## TiMoN (P4/mmm)
r2SCAN meta-GGA results
density of states within about 0.2 eV of the Fermi level: 0.792 states/eV per atom
mean Fermi velocity: 4.112 10⁵ m/s
Drude plasma energy (mean over directions): 6.460 eV
Drude plasma energy (in the basal plane): 6.949 eV
Drude plasma energy (along c): 5.348 eV
resistivity times mean free path, ρλ (mean over directions): 6.219 10⁻¹⁶ Ω m²

## Sb2S (P4/nmm)
r²SCAN+D3(BJ) results
density of states within about 0.2 eV of the Fermi level: 0.422 states/eV per atom

## HfVN2 (I4_1/amd)
r²SCAN+rVV10 results
remark: not the ground state
magnetic moment: 0.56 μB/atom

## TiCu2Zn (F-43m)
SevenNet-0 (machine-learned potential) results
shear modulus (Hill average): 28.67 GPa
Young's modulus (Hill average): 80.76 GPa
elastic constant C11: 165.2 GPa
elastic constant C12: 137.6 GPa
elastic constant C44: 46.58 GPa
Poisson's ratio (Hill average): 0.408

## AuBe5-type ZrNi5 (F-43m)
r²SCAN+rVV10 results
formation energy: -0.30 eV/atom
experiment: formation enthalpy = -210 kJ/mol, or -0.362 eV per atom

## Ba3Fe2PbO9 (P-3m1)
GGA-PBEsol results
remark: not the ground state
lowest optical phonon at the zone centre (negative if imaginary): -200.5 cm⁻¹

## beta-vanadium pentoxide
rVV10 results
remark: without LO-TO splitting
highest zone-center phonon: 1045 cm-1
experiment: highest zone-centre phonon = 1017 cm⁻¹ (powder, Raman spectroscopy)

## InBrI2 (Cm)
RS-DDH results
computed band gap: 3.64 eV